First-principles data

Task: estimate the r2SCAN+rVV10 result for rock-salt YN (space group Fm-3m).
Answer: volume 15 Å³ per atom
Experimentally, it has a volume of 14.50 Å³/atom (diffraction).

Task: estimate the r2SCAN+U+rVV10 result for rhombohedral LiNiF$_{6}$ (space group No. 148).
Answer: magnetic moment 0.1 μB per atom

Q: What does DFT (r2SCAN) give for the (01$\bar{1}$4) face of trigonal Y$_{6}$PtTe$_{5}$ (space group No. 164) (remark: on (01−14), next to Pt and Y)?
A: The energy of H2's fragments side by side in r2SCAN is -0.89 eV.

Task: estimate the DFT (r2SCAN) result for rhombohedral RbErO$_{2}$ (space group No. 166) (remark: 4f moments left out).
Answer: magnetic moment 0.0 μB per atom

Q: What does r2SCAN+rVV10 give for hexagonal W$_{3}$MoSe$_{2}$S$_{6}$ (space group No. 194)?
A: The density is 7.35 g/cm³, the energy above competing phases is 13 meV/atom and the cohesive energy is 5.45 eV/atom.

Q: What does r2SCAN+rVV10 give for Li4Hg29Mn2Se32 (space group Cm)?
A: The largest atomic moment is 4.25 μB, the magnetisation is 0.00 T and the lead of parallel spins over the best other order is -8 meV per magnetic atom.

Q: What does hybrid DFT (HSE06) give for Na4Al3HSi3O14 (space group Cc)?
A: The theoretical band gap is 5.0 eV.

Q: What does hybrid DFT (HSE06) give for Tl2WO6 (space group P212121)?
A: The theoretical least direct gap is 2.63 eV, the density is 9.44 g/cm³ and the energy above competing phases is 32 meV/atom.

Task: estimate the DFT (r2SCAN) result for corundum-type Co$_{2}$O$_{3}$.
Answer: bulk modulus 282 GPa

Q: What does DFT (r2SCAN) give for the (100) face of tetragonal Ba$_{2}$BiO (space group No. 140) (remark: on (100), N next to Ba, H to O)?
A: The energy of NH3's fragments side by side in r2SCAN is -0.54 eV.

Task: estimate the DFT (r2SCAN) result for Nb2Mo2O11 (space group P21212).
Answer: density 4.34 g/cm³, energy above competing phases 15 meV/atom and cohesive energy 6.13 eV/atom

Q: What does DFT (r2SCAN) give for Bi5NiPd10Te7 (space group Cm)?
A: The volume is 22 Å³ per atom.

Q: What does DFT (PBEsol) give for the (211) surface of V6NiGe (space group Pm-3)?
A: The surface energy is 2.6 J/m².

Task: estimate the r2SCAN+rVV10 result for the (101) surface of Ba2CdTe3 (space group Pnma).
Answer: surface energy 0.5 J/m²

Q: What does r2SCAN+rVV10 give for orthorhombic Dy$_{2}$Se$_{2}$S (space group No. 71)?
A: The formation energy is -2.2 eV per atom.

Task: estimate the DFT (r2SCAN) result for the (112) face of tetragonal HfTa$_{2}$Ga$_{4}$ (space group No. 139).
Answer: work function 4.4 eV